{"compound": "CuPSe", "space_group": "Pnma", "system": "in the CuPS lattice", "method": "DFT-HSE06", "computed band-gap energy [eV]": 0.00}
{"compound": "InTi₂B₂", "space_group": "Cmmm", "method": "r²SCAN+SOC", "computed band-gap energy [eV]": 0.00}
{"compound": "half-Heusler IrTiSb", "system": "uniaxial strain ε = +1.2% along [110]", "method": "AM05", "computed band-gap energy [eV]": 0.77, "observed": "unstrained IrTiSb (F-43m): optical gap 2.4 eV (diffuse reflectance)"}
{"compound": "CuPS3", "space_group": "P42/mnm", "system": "+3.6% uniaxial strain along [001]", "method": "DD-r²SCANH", "computed band-gap energy [eV]": 2.35, "observed": "unstrained CuPS3 (P42/mnm): band gap 2.2 eV (298 K, UV-vis diffuse reflectance)"}